{"formula": "CaCdO2", "sg": "#115", "xc": "PET-OMat-S (machine-learned potential)", "atomic volume [Å³/atom]": 17.5}
{"formula": "GaB3N2As2", "sg": "Pmm2", "xc": "r²SCAN+rVV10", "calculated E_gap [eV]": 0.48}
{"formula": "TiVO4", "sg": "I-4m2", "case": "+0.75% biaxial strain in the (110) plane", "xc": "PBEsol", "unit-cell parameter a [angstrom]": 3.744, "length of lattice vector c [angstrom]": 9.443, "crystallographic density Dx [g cm⁻³]": 4.086, "nearest-neighbor distance averaged over all atoms [angstrom]": 1.912, "minimum first-shell coordination distance d_min of V [angstrom]": 1.904, "longest V bond length in the first coordination shell [angstrom]": 1.932}
{"formula": "As2CuNiSr", "sg": "#119", "case": "+3% strain applied along the [100] axis", "xc": "r2SCAN", "atomic volume [Å³/atom]": 18.3}
{"formula": "CdHg3MgTe5", "sg": "#44", "xc": "r2SCAN", "atomic volume [Å³/atom]": 35.1}
{"formula": "Ga4InN6Y", "sg": "#156", "xc": "GLLB-SC", "hole effective mass (harmonic mean over directions) [mₑ]": 0.690}
{"formula": "KLiNb2O6", "sg": "R3", "xc": "PBE", "remark": "doubtful", "electron band mass [mₑ]": 2.22}
{"formula": "wurtzite CdSe", "sg": "P63mc", "xc": "SevenNet-0 (machine-learned potential)", "remark": "doubtful: it includes the strain energy of another functional's geometry", "energy relative to the rock-salt phase [meV/atom]": -152.8}
{"formula": "Al10MoW", "sg": "#149", "xc": "EAM (force field)", "elastic constant C44 [GPa]": 14.67}
{"formula": "As3Ga2Li3V", "sg": "#15", "xc": "PBE", "magnetic moment [μB/atom]": 0.30}
{"formula": "Al2As2GaP", "sg": "#156", "case": "external pressure of 2 GPa", "xc": "PBEsol", "ε(0)": 12.0}
{"formula": "Cu3Au-type Pt3Zn", "case": "+2% strain applied along the [001] axis", "xc": "MACE-MPA-0 (machine-learned potential)", "energy difference ΔE with respect to the unstrained lattice [meV/atom]": 2.153, "uniaxial normal stress (compression negative) [GPa]": 2.341}
{"formula": "Mo2NbReS8", "sg": "#44", "xc": "PET-MAD-S 1.6+D3(BJ) (machine-learned potential)", "ΔHf [eV/atom]": -1.05}
{"formula": "SnO2", "sg": "P3221", "xc": "PBEsol+D3", "ΔE relative to P6422 [meV/atom]": -181.0}
{"formula": "Y2TaNbO8", "sg": "C2", "xc": "HSE06@PBE", "calculated E_gap [eV]": 5.65}
{"formula": "Cl6MoV", "sg": "#162", "xc": "vdW-DF-cx", "DOS near EF (about ±0.2 eV) [states/eV per atom]": 0.632, "spin polarisation in the vicinity of the Fermi level [%]": 79.67, "maximum local spin moment [μB]": 1.719}
{"formula": "AuBr (gold monobromide)", "case": "two-dimensional structure, isotropic in-plane strain of +2%", "xc": "PBE", "frequency of the lowest Γ-point optical mode (negative values denote imaginary frequencies) [cm-1]": 29.53}
{"formula": "rutile germanium oxide", "case": "external pressure of 8 GPa", "xc": "LDA", "atomic volume [Å³/atom]": 8.9, "measured": "GeO2 (P42/mnm) at ambient pressure: volume = 9.22 Å³/atom (diffraction)"}
{"formula": "Co2CuAg", "sg": "P3m1", "xc": "PBEsol", "magnetic moment [μB/atom]": 0.84}
{"formula": "MoSe2SnTe2", "sg": "#187", "xc": "PBE+D3(BJ)", "crystallographic density Dx [g cm⁻³]": 7.238, "nearest-neighbor distance averaged over all atoms [angstrom]": 2.910, "unit-cell parameter a [angstrom]": 3.315, "length of lattice vector c [angstrom]": 15.13, "average nearest-neighbor distance at the 6-coordinate Sn site [angstrom]": 3.282}
{"formula": "zinc-blende ZnS", "xc": "revPBE", "νH": 0.285, "polycrystalline longitudinal sound velocity [km s⁻¹]": 5.229, "aggregate shear-wave velocity VS [km s⁻¹]": 2.866, "Debye temperature from elastic constants [K]": 347.1, "measured": "Poisson's ratio = 0.318 (isotropic average of measured elastic constants), longitudinal speed of sound = 5.51 km/s (β), transverse speed of sound = 2.56 km/s (sphalerite, mean value for mineral), Debye temperature = 346 K (from elastic constants, from measured elastic constants)"}
{"formula": "Pt (platinum)", "xc": "SevenNet-0 (machine-learned potential)", "bulk modulus B [GPa]": 251, "measured": "bulk modulus = 278 GPa (compressibility)"}
{"formula": "Bi2SSb2Te5", "case": "two-dimensional structure", "xc": "optB88-vdW", "ΔHf [eV/atom]": -0.14}
{"formula": "GeSi2N4", "sg": "Pm", "case": "-1% biaxial strain in the (100) plane", "xc": "GFN1-xTB (tight binding)", "remark": "doubtful", "electron band mass [mₑ]": 1.24}